Simulation summary

Mg-Pd-Ga compound MgPd₅Ga₂ (#69)
functional: SG4
volume: 14.6 A^3/atom

SrMnTeO6 (P312)
functional: GGA-PBEsol
volume: 13.4 A^3/atom

Sc₂ZrO (scandium zirconium oxide) (#65)
functional: DFT-LDA
volume: 16.5 A^3/atom

Cr-Rh-Pd compound CrRh₆Pd (#123)
functional: PET-OMat-S (machine-learned potential)
volume: 13.9 A^3/atom

AlIn₃As₃P (#123)
functional: PET-OMat-S (machine-learned potential)
volume: 22.0 A^3/atom

Hf₂TiCu₄Si₄ (hafnium titanium copper silicide) (#71)
functional: PET-OMAD-S (machine-learned potential)
volume: 14.1 A^3/atom

Sc-Pd-Cu compound Sc₂PdCu₂ (#127)
functional: r²SCAN+rVV10
volume: 16.3 A^3/atom

Pt3Pd (P63/mmc)
functional: r²SCAN+SOC
volume: 15.3 A^3/atom

Ti₂VSn₂S₁₀ (titanium vanadium tin sulfide) (#12)
functional: r²SCAN+D3(BJ)
volume: 20.6 A^3/atom

Sr₂HgGe (strontium mercury germanide) (#225)
functional: GGA-PBEsol
volume: 28.6 A^3/atom

Sr-Ca compound Sr₅Ca (#189)
functional: DFT-LDA
volume: 46.9 A^3/atom

Na₂AlF₅ (sodium aluminum fluoride) (#12)
functional: HSE
volume: 12.4 A^3/atom

RhBiSe (P213)
functional: r²SCAN+D3(BJ)-ATM
volume: 21.0 A^3/atom

Cs₅HF₄ (#87)
functional: GGA-PBEsol
volume: 27.0 A^3/atom

monoclinic aluminum niobate (#12)
functional: r²SCAN
volume: 11.7 A^3/atom

Cu4SnSiSe2Te4 (Cm)
functional: PET-OMAD-S (machine-learned potential)
volume: 25.0 A^3/atom

lanthanum sesquisulfide (#12)
functional: PET-MAD-S 1.6 (machine-learned potential)
volume: 31.3 A^3/atom
experimental value: La2S3 (Pnma): volume = 25.78 Å³/atom (diffraction)

Zr5S4 (I4/m)
functional: GGA-PBEsol
volume: 19.9 A^3/atom

CuSbS3 (C2/m)
functional: DFT-LDA
volume: 20.8 A^3/atom

YAuAgGa (Imm2)
functional: HSE
volume: 19.7 A^3/atom

Sb2WO6 (C2/m)
functional: PET-OMAD-S (machine-learned potential)
volume: 13.7 A^3/atom
experimental value: Sb2WO6 (P-1): volume = 14.04 Å³/atom (295 K, diffraction)

LuScNb₂O₈ (lutetium scandium niobium oxide) (#3)
functional: r²SCAN
volume: 12.0 A^3/atom

Ti₂ScCaBa₂O₉ (#164)
functional: rMS-RPBEl
volume: 13.3 A^3/atom

Zr2TiV6Mn3 (Immm)
functional: HSE
volume: 14.0 A^3/atom

Ag₃O₂ (silver oxide) (#166)
functional: r²SCAN
volume: 16.5 A^3/atom

Bi₂S₂Se (#71)
functional: PET-MAD-S 1.6+D3(BJ) (machine-learned potential)
volume: 29.5 A^3/atom

beta-silver gallium oxide
functional: HSE
volume: 13.8 A^3/atom
experimental value: volume = 13.59 Å³/atom (293 K, diffraction)

Ir-In compound IrIn (#12)
functional: r²SCAN
volume: 18.2 A^3/atom

Nb₂S₃ (niobium sulfide) (#12)
functional: GGA-PBEsol
volume: 17.2 A^3/atom

Zr-Ni-Zn compound ZrNi₃Zn₂ (#164)
functional: r²SCAN+rVV10
volume: 13.0 A^3/atom

Mg₆Ca₃Sb₂PAs₃ (#157)
functional: GGA-PBEsol
volume: 24.2 A^3/atom

Cs2Rb2Na8As3P (Fmm2)
functional: GGA-PBEsol
volume: 31.7 A^3/atom